DFT results

DFT-PBEsol run on rhombohedral GdRbO2 (#166) finished: atomic volume = 20 A^3/atom; vs measured: volume 17.79 Å³/atom (diffraction)
r2SCAN+D3(BJ) run on Al4NAs3 (Amm2) finished: DOS within ~0.2 eV of EF = 0.074 states/eV per atom
vdW-DF run on Sc2TeS (R3m), +2% biaxial strain in the (11-20) plane, other dimensions held (remark: doubtful: the average over energy may be far from the value at the Fermi level itself, and can even change the other way) finished: DOS within ~0.2 eV of EF = 0.319 states/eV per atom
DFT (LDA) run on AlCoF6 (R-3) finished: DOS within ~0.2 eV of EF = 0.888 states/eV per atom, spin polarization around the Fermi energy = -100 %, highest spin moment of any atom = 3.099 μB
vdW-DF2 run on rhombohedral KHCl2 (#166) finished: atomic volume = 31 A^3/atom
PET-OMat-S (machine-learned potential) run on tetragonal BaAgSiGe2 (#107) finished: elastic constant C44 = 37.47 GPa, Poisson's ratio (Hill) = 0.291, speed of sound (longitudinal, polycrystalline) = 3.943 km s⁻¹, vt (polycrystal) = 2.142 km s⁻¹, Debye characteristic temperature from elastic data = 250.3 K
vdW-DF-C09 run on rhombohedral AuRhSe2 (#166) finished: formation energy per atom = -0.1 eV/atom
DFT-r2SCAN run on hexagonal CaPdO3 (#182) (remark: doubtful) finished: electron effective mass m* = 2.13 m₀
DFT-PBEsol run on BaAu2O4 (I41/a), +2.4% uniaxial strain along [001] finished: strain energy = 4.203 meV/atom, longitudinal stress in uniaxial tension (+) or compression (−) = 3.826 GPa
DFT-HSE06 run on rhombohedral MgIn2GeO6 (#148) finished: theoretical Eg (direct) = 3.742 eV
HSE12s run on rhombohedral B2AsSb (#160), uniaxially strained by -1.5% along [1-100] finished: theoretical band-gap energy = 1.0 eV
DFT-PBEsol run on trigonal AgSnGaF6 (#143) finished: atomic volume = 14 A^3/atom
DFT (LDA) run on tetragonal Mo2Co5NiAl4 (#139) (remark: doubtful: it includes the strain energy of another functional's geometry) finished: formation energy per atom = -0.5 eV/atom
HSE06+D3(BJ) run on orthorhombic NbPtMo2Se8 (#25) finished: formation energy per atom = -0.5 eV/atom
DFT-PBEsol run on tetragonal NaMg4SbBi2 (#123) finished: frequency of the lowest Γ-point optical mode (negative values denote imaginary frequencies) = 28.90 1/cm
DFT-HSE06 run on monoclinic Fr2Cs3HBr4 (#8) (remark: doubtful: it includes the strain energy of another functional's geometry) finished: enthalpy of mixing ΔH_mix from the I4/m end members Fr5HBr4 and Cs5HBr4 = 0.814 meV/atom